{"formula": "ordered Cs0.75Rb0.25Au", "sg": "#164", "xc": "HSEsol", "theoretical band-gap energy [eV]": 0.00}
{"formula": "Zr2MnCl6", "sg": "#164", "xc": "r2SCAN+U", "volume per atom [Å³ per atom]": 24.1}
{"formula": "ordered MoTe1.4Se0.6", "sg": "#160", "xc": "r2SCAN+rVV10", "formation energy [eV/atom]": -0.41}
{"formula": "cubic K2SiF6", "sg": "Fm-3m", "xc": "PBE0", "theoretical smallest direct gap [eV]": 10.38, "crystallographic density Dx [g/cm3]": 2.66, "experimental value": "optical gap 9.6 eV (powder, 7.3 K, exciton peak in synchrotron VUV luminescence excitation spectrum), density 2.665 g/cm³ (cubic, 290 K)"}